DFT results

Mn2NdSi2 (I4/mmm) by PET-OMat-S (machine-learned potential) => average volume per atom 16.5 A^3/atom; vs expt.: volume 17.17 Å³/atom (diffraction)
BiSnCuIn (P3m1) by r2SCAN meta-GGA => average volume per atom 25.1 A^3/atom
BiGaFe3Y (P-6m2), +1.5% [1-100] uniaxial strain by SevenNet-0 (machine-learned potential) => average volume per atom 17.9 A^3/atom
HgCdSe2 (P3m1), (0001)-plane biaxial strain: +1% by DFT (PBEsol) => average volume per atom 29.2 A^3/atom
Ni2InSb (P21), at 9 GPa by DFT-LDA => average volume per atom 14.7 A^3/atom
VTaAl2O8 (P2) by PET-OMAD-S (machine-learned potential) => average volume per atom 9.6 A^3/atom
In5P2As3 (Imm2), (010)-plane biaxial strain: +1% by GFN1-xTB (tight binding) => average volume per atom 27.7 A^3/atom
AuTe2I (Pmma), (010)-plane biaxial strain: +1.5% by MACE-MPA-0 (machine-learned potential) => average volume per atom 34.8 A^3/atom; vs expt.: unstrained AuTe2I (Pmma): volume 30.24 Å³/atom (diffraction)
CdTe (P6_422), -2% [0001] uniaxial strain by DFT (PBE) => average volume per atom 32.7 A^3/atom; vs expt.: unstrained CdTe (F-43m): volume 34.01 Å³/atom (diffraction)
GePbCSn (P3m1), (0001)-plane biaxial strain: +1.5% by RPBE => average volume per atom 26.7 A^3/atom
Mo3WS3Se5 (P3m1), (0001)-plane biaxial strain: -2.4% by GFN1-xTB (tight binding) (remark: doubtful: it relaxed to a cell whose proportions differ from the given one's by over 8%) => average volume per atom 18.0 A^3/atom
hcp Au (P63/mmc) by EAM (force field) => average volume per atom 17.0 A^3/atom; vs expt.: volume 17.77 Å³/atom (diffraction)
NbTe4 (P4/mcc) by DFT (PBEsol) => average volume per atom 28.6 A^3/atom; vs expt.: volume 27.67 Å³/atom (diffraction)
NiPdPt2Ge4 (Pm), -4.5% [001] uniaxial strain by DFT (PBE) => average volume per atom 16.1 A^3/atom
Sn3S5Se (P3m1), (0001)-plane biaxial strain: -2.25% by DFT-LDA => average volume per atom 21.5 A^3/atom
TiZr3O8 (Pm-3m) by r2SCAN+D3(BJ) => average volume per atom 10.5 A^3/atom
K4HgCS (R3m), +1% biaxial strain in the (0001) plane by DFT (PBEsol) => average volume per atom 30.3 A^3/atom
wurtzite InP (P6_3mc), at p = 1.5 GPa by GFN1-xTB (tight binding) => average volume per atom 26.2 A^3/atom; vs expt.: InP (F-43m) at ambient pressure: volume 25.03 Å³/atom (diffraction)
Al4P3As (Amm2) by DFT (PBEsol) => average volume per atom 21.0 A^3/atom
NbN (Fm-3m) by DFT (PBEsol) => average volume per atom 10.6 A^3/atom; vs expt.: volume 10.52 Å³/atom (diffraction)
LaAg2 (P6/mmm) by rev-vdW-DF2 => average volume per atom 24.7 A^3/atom
Pt4Au3 (R3m), +2% uniaxial strain along [0001] by EAM (force field) => average volume per atom 16.9 A^3/atom
NiCoO2 (R-3m), (0001)-plane biaxial strain: -1.2% by SevenNet-l3i5 (machine-learned potential) (remark: doubtful: it relaxed to a cell whose proportions differ from the given one's by over 8%) => average volume per atom 9.7 A^3/atom
GeSiO4 (Cmmm), +1% [001] uniaxial strain by DFT (PBEsol) => average volume per atom 8.7 A^3/atom